First-principles data

At the GW (G0W0 from PBEsol) level, cubic SrTiO₃ (#221) shows a calculated minimum direct band gap of 3.717 eV. As measured, it has a smallest direct gap of 3.75 eV (cubic perovskite).

At the GW (G0W0 from LDA) level, Cu1 S2 Sc1 (#156) shows a calculated minimum direct band gap of 2.553 eV. In the lab, it shows a smallest direct gap of 2.3 eV (optical absorption).